Computed values

We ran r2SCAN on Sn15Os3O14 (Cm) and found that its volume is 17.1 Å3/atom. Experiment gives it a volume of 16.86 Å³/atom (293 K, diffraction).
We ran r2SCAN on LaGaC (C2/m) and found that its volume is 20.5 Å3/atom.
When C24H32Br6N4Pb (P-1) is calculated with r2SCAN+rVV10, the N 2p PDOS per atom integrated over occupied states is 3.5, the nitrogen 2p band centre (filled states only, valence band top at zero) is -8.53 eV, the H 1s PDOS per atom integrated over occupied states is 0.6, the hydrogen 1s band centre (filled states only, valence band top at zero) is -6.44 eV, the Pb 6s PDOS per atom integrated over occupied states is 2.0 and the lead 6s band centre (filled states only, valence band top at zero) is -6.31 eV.
When LaRh2Bi2 (P21/m) is calculated with r2SCAN, the imaginary dielectric function ε2 (interband only) at 0.5 eV is 69, the imaginary dielectric function ε2 (interband only) at 0.75 eV is 43, the imaginary dielectric function ε2 (interband only) at 1 eV is 33, the imaginary dielectric function ε2 (interband only) at 1.25 eV is 23, the imaginary dielectric function ε2 (interband only) at 1.5 eV is 16 and the imaginary dielectric function ε2 (interband only) at 2 eV is 14.